Calculated properties

compound, symmetry, system, method, remark, result, lab value
CrN₃Ti₂, P-3m1, +4.5% shear strain between [1-100] and [0001], SCAN, -, magnetic moment per atom 0.43 μB/atom, -
TeZn, P6₃mc, -, DFT-PBE, -, electron band mass 0.08 m0, "TeZn (cubic, F-43m): electron mass = 0.122 m_e"
CeIn₅Rh, P4/mmm, -1.2% biaxial strain in the (001) plane, DFT-PBE, -, DOS near E_F (about ±0.2 eV) 0.985 states/eV per atom; spin polarization near the Fermi level 48.33 %; maximum local spin moment 0.694 μB; strain-induced change in total energy 2.948 meV per atom; mean in-plane normal stress in the tension-positive convention -1.551 GPa, "unstrained CeIn5Rh (tetragonal HoCoGa5-type, P4/mmm): ordered moment = 0.59 μB (single crystal, for Ce, neutron diffraction refinement)"
FeNi₃, Pmmn, +1.5% shear strain between [100] and [001], PW91, -, magnetic moment per atom 1.13 μB/atom, "unstrained FeNi3 (Cu3Au type, Pm-3m): saturation moment per atom = 1.2 μB (ordered, approximate)"
InS₃Sb, C2/m, -, rVV10, doubtful: it includes the strain energy of another functional's geometry, enthalpy of formation -0.44 eV atom⁻¹, -
Al₂O₆SnSr, Imm2, -, PBE+U, -, calculated E_gap 1.28 eV, -
tetragonal O₂Zr, -, -3.6% biaxial strain in the (001) plane, DFT (LDA), -, lowest zone-centre optic mode frequency (negative when imaginary) 162.6 1/cm, -
Ge₃O₈Ti, C2/m, on the lattice of SnGe3O8, HSEsol, -, calculated E_g (direct) 3.341 eV, -
HfZrP2Br2, -, sheet, HSE06@PBE, -, calculated E_g (direct) 2.967 eV, -
LaLuAl2O6, R32, -, PBE+D3(BJ), -, calculated E_gap 4.92 eV, -
CsO, F-43m, at 1 GPa, DFT-PBE, -, mean atomic volume 33.7 Å³/atom, CsO (Immm) at ambient pressure: volume = 26.11 Å³/atom (diffraction)
Si₇Sn₅, Cm, "+2% biaxial strain in the (001) plane, other dimensions held", DFT (r2SCAN), -, strain-induced change in total energy 10.06 meV per atom; mean in-plane normal stress in the tension-positive convention 3.017 GPa, -
Zr2S3Te, Pmn21, -, DFT-PBE, doubtful, DOS near E_F (about ±0.4 eV) 0.361 states/eV per atom, -
CoPd, R-3m, at 4.5 GPa, DFT (r2SCAN), -, DOS near E_F (about ±0.2 eV) 0.966 states/eV per atom; Fermi-surface average of v_F 3.971 10⁵ m/s; spin polarization near the Fermi level -74.31 %; maximum local spin moment 2.045 μB, "CoPd (alloy, Fm-3m) at ambient pressure: ordered moment = 2 μB (for Co, neutron diffuse scattering)"
In₃Sn, C2/m, -, DFT-PBEsol, -, enthalpy of formation -0.01 eV atom⁻¹, -
AlFePtRh, Pmmm, +2% uniaxial strain along [010], DFT-PBEsol, -, maximum distance from Pt to its first-shell neighbors 2.850 Å; average transverse strain -0.713 %, -
Ag₅Cl₂PS₄, Amm2, +1.12% shear strain between [001] and [100], PBE+D3(BJ), -, calculated E_gap 1.42 eV, "unstrained Ag5Cl2PS4 (Amm2): band gap = 2.71 eV (powder, UV-vis-NIR diffuse reflectance)"
Mo₃NbS₇Se, Pm, +1.5% biaxial strain in the (001) plane, rev-vdW-DF2, -, DOS near E_F (about ±0.4 eV) 0.302 states/eV per atom; strain-induced change in total energy 5.849 meV per atom; mean in-plane normal stress in the tension-positive convention 3.607 GPa, -
HfMo₂N₆Ti₂Zr, Pm, -2% biaxial strain in the (001) plane, DFT-PBE, -, mean atomic volume 10.4 Å³/atom, -
Sc4InN5, Immm, -1.6% biaxial strain in the (010) plane, DFT-PBE, -, lattice constant a 3.171 Å; cell parameter along the b axis 4.597 Å; c-axis length 15.79 Å; mass density 5.264 g/cm3; average nearest-neighbor distance ⟨d_NN⟩ 2.215 Å; minimum first-shell distance around Sc 2.183 Å, -
InLiO₆Sn₂, Pmm2, -, DFT-PBE, -, calculated E_gap 0.98 eV, -
O₈SiSnZn₄, C2/m, on the lattice of Cd4SnSiO8, PW91, -, electron band mass 0.18 m0, -
γ-TiH, P42/mmc, +1.2% biaxial strain in the (001) plane, MACE-MPA-0 (machine-learned potential), -, strain-induced change in total energy 0.846 meV per atom; mean in-plane normal stress in the tension-positive convention 1.099 GPa, -
C₂SiTi, Cm, at 1.5 GPa, DFT (r2SCAN), -, mean atomic volume 11.6 Å³/atom, -